{"compound": "CrTaO₄", "space_group": "I4₁md", "system": "+1.6% biaxial strain in the (110) plane", "method": "PBEsol", "unit cell dimension a [angstrom]": 6.565, "c-axis lattice parameter [angstrom]": 6.065, "density ρ [g/cm^3]": 7.551, "mean nearest-neighbour (NN) spacing [angstrom]": 1.952, "smallest first-neighbour distance of tantalum [angstrom]": 1.932, "distance from Ta to its farthest first-shell neighbor [angstrom]": 2.043}
{"compound": "FeCo₂NiB₂", "space_group": "Cm", "method": "PBEsol", "net magnetization [μB/atom]": 0.61}
{"compound": "diamond (C)", "system": "+5.4% shear strain between [110] and [001]", "method": "SCC-DFTB (tight binding)", "ΔE vs. the undeformed cell [meV/atom]": 32.69, "shearing stress [GPa]": 34.37}
{"compound": "CeSi", "space_group": "Pnma", "system": "-3% uniaxial strain along [010]", "method": "PBE", "unit cell dimension a [angstrom]": 8.300, "b [angstrom]": 3.772, "c-axis lattice parameter [angstrom]": 5.858, "density ρ [g/cm^3]": 6.092, "mean nearest-neighbour (NN) spacing [angstrom]": 2.730, "smallest first-neighbour distance of cerium [angstrom]": 3.019, "measured": "CeSi (Pnma): a = 8.3, b = 3.955, c = 5.952 Å (diffraction, on the paper's own axes); unstrained CeSi (Pnma): density 5.67 g/cm³ (X-ray density)"}
{"compound": "Pb₂Mn₂PAs", "space_group": "Pmm2", "method": "MACE-MPA-0 (machine-learned potential)", "remark": "doubtful: it relaxed to a cell whose proportions differ from the given one's by over 8%", "heat of formation [eV per atom]": -0.11}
{"compound": "Sr₂ZrRuO₆", "space_group": "I4/m", "system": "+1.6% uniaxial strain along [001]", "method": "MACE-MPA-0 (machine-learned potential)", "volume per atom [Å3/atom]": 13.6}
{"compound": "Hf₃N₂S₃", "space_group": "P6̄2m", "method": "PBEsol", "density ρ [g/cm^3]": 8.885, "mean nearest-neighbour (NN) spacing [angstrom]": 2.400, "unit cell dimension a [angstrom]": 6.720, "c-axis lattice parameter [angstrom]": 3.153, "average distance from the N site to its 6 nearest neighbors [angstrom]": 2.562}
{"compound": "2H-SiC", "system": "-1% uniaxial strain along [0001]", "method": "GW (G0W0@PBE)", "theoretical smallest valence-to-conduction band gap at the same k-point [eV]": 4.838, "measured": "unstrained SiC (cubic, F-43m): smallest direct gap 6.0 eV (300 K)"}
{"compound": "W₂Se₃Te", "system": "2D slab", "method": "PBE", "unit cell dimension a [angstrom]": 3.380, "b [angstrom]": 5.842, "mean nearest-neighbour (NN) spacing [angstrom]": 2.580, "thickness excluding van der Waals radii [angstrom]": 3.571, "smallest first-neighbour distance of tungsten [angstrom]": 2.544, "distance from W to its farthest first-shell neighbor [angstrom]": 2.732}
{"compound": "Ge₂SSe", "system": "2D slab", "method": "PBE", "theoretical smallest valence-to-conduction band gap at the same k-point [eV]": 1.475}
{"compound": "CuRu3Al2", "space_group": "P-3m1", "method": "PBE+SOC", "near-Fermi-level density of states (DOS, window half-width ≈ 0.2 eV) [states/eV per atom]": 1.121}
{"compound": "Sc₃InN₄", "space_group": "R3̄m", "system": "+1.6% biaxial strain in the (0001) plane, other dimensions held", "method": "PBE", "effective mass of electrons [m_e]": 0.45}